Computed values

CoTi3B8 (No. 191)
functional: GGA-PBE
atomic volume: 8 Å³/atom

SnNa4O4 (No. 2), uniaxially strained by +2% along [001]
functional: GGA-PBE
atomic volume: 16 Å³/atom
measured: unstrained SnNa4O4 (P-1): volume = 15.05 Å³/atom (293 K, diffraction)

Pd3Zn3SnGe (Pm), +2.4% biaxial strain in the (001) plane
functional: PET-OMat-S (machine-learned potential)
atomic volume: 16 Å³/atom

Pt3ZrSi3Ge (No. 6)
functional: GGA-PBE
atomic volume: 16 Å³/atom

Al6CuPt2 (No. 139), ε_biax = +0.75% in the (001) plane
functional: GGA-PBE
atomic volume: 17 Å³/atom

Sn7Si5 (P3m1), at 0.5 GPa
functional: GGA-PBE
atomic volume: 29 Å³/atom

Ni7Si4 (P-6m2)
functional: rSCAN
atomic volume: 11 Å³/atom

löllingite-type RuAs2, uniaxially strained by +0.75% along [010]
functional: PBE+SOC
atomic volume: 17 Å³/atom
measured: unstrained RuAs2 (Pnnm): volume = 16.61 Å³/atom (diffraction)